Within DFT-PBEsol, the Ti-Co-Al compound TiCo6Al5 (Cmmm) is found to have a formation enthalpy of -0.62 eV/atom.
Within DFT-r2SCAN, ZnWO4 (P21/c) is found to have a formation enthalpy of -2.03 eV/atom. When ZnWO4 (P2/c) is measured, the formation enthalpy is -1231 kJ/mol (298 K, Kubaschewski's thermochemical tables).
Sc5Bi3SbTe (Cm) was studied in DFT-PBEsol, where its formation enthalpy equals -0.90 eV/atom.
Within DFT-HSE06, Ba3SrPBr5 (Imm2) is found to have a formation enthalpy of -2.18 eV/atom.
Ca2LaYGa4Si3Ge (Cm) was studied in r2SCAN+SOC (remark: doubtful: it includes the strain energy of another functional's geometry), where its formation enthalpy equals -0.63 eV/atom.
Within DFT-r2SCAN, Ta3Mo3C5N (P2) is found to have a formation enthalpy of -0.40 eV/atom.
Within DFT-PBEsol, Pt3PdCoNiSi6 (Pm) is found to have a formation enthalpy of -0.61 eV/atom.
Within SCAN+rVV10, Zr2SiGeO8 (I-4m2) is found to have a formation enthalpy of -3.22 eV/atom.
the titanium aluminum platinum phosphide TiAlPt10P2 (I4/mmm) was studied in MACE-MPA-0 (machine-learned potential), where its formation enthalpy equals -0.65 eV/atom.
FrRbK2Cl4 (P2/m) was studied in MS1, where its formation enthalpy equals -2.06 eV/atom.
Within rVV10, Ca2PbBr6 (C2/m) is found to have a formation enthalpy of -1.95 eV/atom.
the Sr-Au-Al-Ga compound Sr4Au6AlGa (Fmm2) was studied in DFT-PBEsol, where its formation enthalpy equals -0.66 eV/atom.
Within DFT-r2SCAN, the Cu-Ru-Ir compound Cu3Ru3Ir2 (P-3m1) is found to have a formation enthalpy of 0.10 eV/atom.
the potassium indium gallium sulfide K2InGaS4 (Pc) was studied in WC (remark: doubtful: it includes the strain energy of another functional's geometry), where its formation enthalpy equals -1.04 eV/atom.
the radium tungsten fluoride RaWF6 (R-3m) was studied in DFT-PBEsol (remark: doubtful: it relaxed to a cell whose proportions differ from the given one's by over 8%), where its formation enthalpy equals -2.85 eV/atom.
Within MS1, AgFeRh4AlGa (I-4m2) (remark: doubtful: it includes the strain energy of another functional's geometry) is found to have a formation enthalpy of -0.48 eV/atom.